Calculated properties

Task: estimate the r2SCAN result for W.
Answer: V/N 16.0 Å3/atom
Experimentally, it has a volume of 15.85 Å³/atom (diffraction).

Q: What does LDA give for Ti₂Mo₄Si₅ (C2/c)?
A: The density of states N(E) averaged over approximately E_F ± 0.4 eV is 0.642 states/eV per atom.

Q: What does HISS give for the point defect Mg_In (site 2 of 2) in ScIn₂N₃ (Cc) (substituted fraction x = 1/12) (remark: doubtful: the run may have ended in a false, metastable or unconverged electronic or spin state)?
A: The calculated widest gap in the density of states around E_F is 2.078 eV, the calculated electronic gap between occupied and empty levels is 0.000 eV and the maximum spin magnetic moment on a single atom is 0.249 μB.

Task: estimate the PBEsol result for the point defect Ge_S in Cu₃AsS₄ (P4̄3m) (substituted fraction x = 1/16).
Answer: energy of substitution 1.24 eV

Q: What does PBEsol give for the point defect Hg_In in CoNi₂InSb (P6̄m2) (substituted fraction x = 1/6)?
A: The unit cell dimension a is 4.126 Å, the unit-cell edge length c is 5.124 Å, the average distance from the dopant site to its 8 nearest neighbors is 2.697 Å and the ΔV_atom/V_atom is 0.132 %.

Task: estimate the PBEsol result for a film with its surfaces parallel to the (101̄1) planes of LaZn₂As₂ (roughly 10 angstroms thick, using the ordered phase's crystallographic axes, outermost zinc atoms replaced by lithium).
Answer: density of states N(E) averaged over approximately E_F ± 0.2 eV 0.210 states/eV per atom

Q: What does PBEsol give for Pd₄AgSn (C2/m) (remark: without LO-TO splitting)?
A: The ω_max(Γ) is 208 1/cm.

Q: What does r2SCAN+rVV10 give for the (101) surface of Fe₅Ir (P4/mmm) (10.7 Å thick layer)?
A: The surface energy per unit area is 2.96 J m-2.

Q: What does r2SCAN give for InGa₃P₃Sb (Pm)?
A: The VRH shear modulus G is 41.83 GPa, the aggregate Young's modulus Y (VRH) is 104.7 GPa, the Poisson's ratio ν_H in the Hill approximation is 0.251, the Vickers hardness (empirical model) is 6.316 GPa, the polycrystalline longitudinal sound velocity is 5.162 km s⁻¹ and the transverse elastic wave velocity in the polycrystal is 2.975 km s⁻¹.

Q: What does B3LYP give for the point defect Lu_Bi in rhombohedral BiFeO₃ (substituted fraction x = 1/8)?
A: The calculated widest gap in the density of states around E_F is 3.475 eV, the calculated electronic gap between occupied and empty levels is 3.475 eV, the net spin magnetic moment per cell is 0.000 μB and the maximum spin magnetic moment on a single atom is 4.018 μB.

Q: What does rVV10 give for the neutral point defect Hf_Pt (site 1 of 2) in HfPt₄Se₁₀ (P3̄m1) (45 atoms per supercell, pure elements as reference)?
A: The ΔE_f is -1.99 eV.

Q: What does HSE06 give for the point defect As_Te in Zn₃S₂Te (P6₃mc) (substituted fraction x = 1/6) (remark: doubtful: the k-mesh, or the interpolation on it, may be too coarse)?
A: The calculated widest gap in the density of states around E_F is 1.053 eV, the net spin magnetic moment per cell is 0.000 μB and the maximum spin magnetic moment on a single atom is 0.021 μB.